Crystal & Symmetry & Case & measured & Theory & Remark & Result \\
\hline
CoSnO$_3$ (cobalt metastannate) & R$\bar{3}$ & [0001] axis strained uniaxially by -1% & - & DFT-HSE06 & - & V/N 11.3 Å³ per atom \\
Au2CdSiSe4 & Pmn21 & - & - & DFT-HSE06 & - & calculated min. direct gap 2.052 eV; median energy of optical transitions 5.332 eV \\
Mg$_2$Ge$_2$P$_3$As & C2 & - & - & DFT-PBEsol & doubtful & effective mass of electrons 0.35 m0 \\
HfZr$_3$Co$_4$Pd$_4$In$_4$ & P$\bar{4}$3m & - & - & MACE-MPA-0 (machine-learned potential) & without LO-TO splitting & highest-frequency Γ mode without LO–TO splitting 183 cm-1 \\
ScV$_2$O$_6$ & C2/m & - & - & DFT-r2SCAN & - & formation enthalpy -2.94 eV atom⁻¹ \\
B1 sodium hydride & - & - & - & AM05 & - & G$_H$ 19.15 GPa; VRH-averaged elastic modulus E 44.45 GPa; C$_{11}$ 41.96 GPa; C$_{12}$ 11.77 GPa; C$_{44}$ 22.45 GPa \\
MnIrCoPb & F$\bar{4}$3m & - & - & MS0 & - & V/N 15.3 Å³ per atom \\
KNaTlPO$_4$ & I$\bar{4}$ & - & - & r2SCAN+D3(BJ) & doubtful: it includes the strain energy of another functional's geometry & formation enthalpy -2.08 eV atom⁻¹ \\
Nb2WSi3C6 & P3m1 & -2% uniaxial strain along [1-100] & - & DFT-r2SCAN & - & calculated bandgap energy 0.00 eV \\
BaMn$_2$As$_2$ (barium manganese arsenide) & I4/mmm & +2% biaxial strain parallel to (100), zero out-of-plane strain & - & DFT-PBEsol & doubtful: the gap is so narrow that the bands may be crossed or inverted & calculated min. direct gap 0.088 eV \\
HfNbGaC & Pm & - & - & DFT (LDA) & doubtful: it includes the strain energy of another functional's geometry & formation enthalpy -0.72 eV atom⁻¹ \\
MnAl (manganese aluminum) & P4/mmm & [001] axis strained uniaxially by -0.75% & - & MS-PBEl & - & V/N 13.2 Å³ per atom \\
La$_2$MnCo$_3$As$_4$ & P$\bar{4}$m2 & - & - & SevenNet-0 (machine-learned potential) & - & V/N 17.3 Å³ per atom \\
Mg$_4$CuGa & I422 & external pressure of 6 GPa & - & DFT-PBEsol & - & electronic density of states near the Fermi level (within about 0.2 eV) 0.365 states/eV per atom \\
KHgTlCl$_6$ & P312 & - & - & BLYP & doubtful & hole effective mass m$_h$* harmonically averaged over directions 3.438 m0 \\
CrN (chromium(III) nitride) & I4/mmm & - & CrN (orthorhombic antiferromagnetic, Pnma): ordered moment 2.36 μB (for Cr, neutron diffraction) & DFT-r2SCAN & - & electronic density of states near the Fermi level (within about 0.4 eV) 0.139 states/eV per atom; maximum atom-resolved spin moment 2.655 μ_B \\
C$_{18}$H$_{10}$Cl$_2$ & P$\bar{1}$ & external pressure of 2 GPa & - & r2SCAN+D3(BJ)-ATM & - & hole effective mass m$_h$* harmonically averaged over directions 2.326 m0 \\
Ag$_3$CuS$_2$ & I4$_1$/a & (001) biaxial strain, ε = -0.8% & - & DD-r2SCANH & doubtful & extinction coefficient κ (λ = 589 nm) 0.195 \\
Pt$_3$Si & Pm$\bar{3}$m & - & - & rev-vdW-DF2 & - & V/N 14.8 Å³ per atom \\
Mn5B6 & Cmmm & no spin & - & PBEsol+SOC & doubtful: it includes the strain energy of another functional's geometry & E − E$_{FM}$ (FM-initialized reference) 79.87 meV per Mn atom \\
Tl$_2$CdTe$_2$ & P2$_1$/m & - & - & DFT-r2SCAN & - & calculated density 6.985 g/cm3; ⟨d$_{NN}$⟩ 2.960 Å; a 7.205 Å; lattice parameter b 4.573 Å; length of lattice vector c 11.40 Å; β angle of the conventional unit cell 100.7 deg \\
ScMn$_3$Pt$_{12}$ & P4/mmm & - & - & PBEsol+DMFT & - & largest lasting magnetic moment of any d shell in the paramagnetic regime 3.918 μ_B; largest instantaneous d-shell moment m$_{inst}$ 4.029 μ_B \\
Pb$_3$SSe$_2$ & P$\bar{3}$m1 & - & - & DFT (LDA) & without LO-TO splitting & highest-frequency Γ mode without LO–TO splitting 204 cm-1 \\
ZrTaW$_2$C$_4$ & C2/m & - & - & DFT (LDA) & - & electronic density of states near the Fermi level (within about 0.2 eV) 0.244 states/eV per atom \\
LaCr$_2$AlO$_6$ & R3 & - & - & DFT-HSE06 & not the ground state & net magnetic moment μ 0.60 μB/atom \\
C$_8$H$_{26}$Al$_2$N$_4$ & P$\bar{1}$ & external pressure of 3 GPa & - & GLLB-SC & - & effective mass of electrons 1.30 m0 \\
TaI$_3$Br & C2/m & - & - & M06-SX & - & calculated bandgap energy 1.25 eV \\
PuAl3 & Pm-3m & - & - & MACE-MPA-0 (machine-learned potential) & not the ground state & G$_H$ 60.68 GPa; VRH-averaged elastic modulus E 143.6 GPa; C$_{11}$ 143.6 GPa; C$_{12}$ 41.60 GPa; C$_{44}$ 68.16 GPa; Poisson's ratio (Voigt–Reuss–Hill average) 0.183 \\
Ba2Au4Zn3Ga & P-4m2 & +3% biaxial strain in the (001) plane & - & DFT-PBEsol & - & electronic density of states near the Fermi level (within about 0.2 eV) 0.390 states/eV per atom; average in-plane normal stress (+ tensile, − compressive) 1.474 GPa \\
Pb$_2$HgS$_2$Cl$_2$ & C2/m & - & - & DFT-PBEsol & - & effective mass of electrons 0.51 m0 \\
NbVNi12In2 & I4/mmm & - & - & DFT-r2SCAN & - & formation enthalpy -0.18 eV atom⁻¹ \\
Mn3Si & Pm-3n & at 6 GPa & - & DFT (LDA) & - & net magnetic moment μ 0.29 μB/atom \\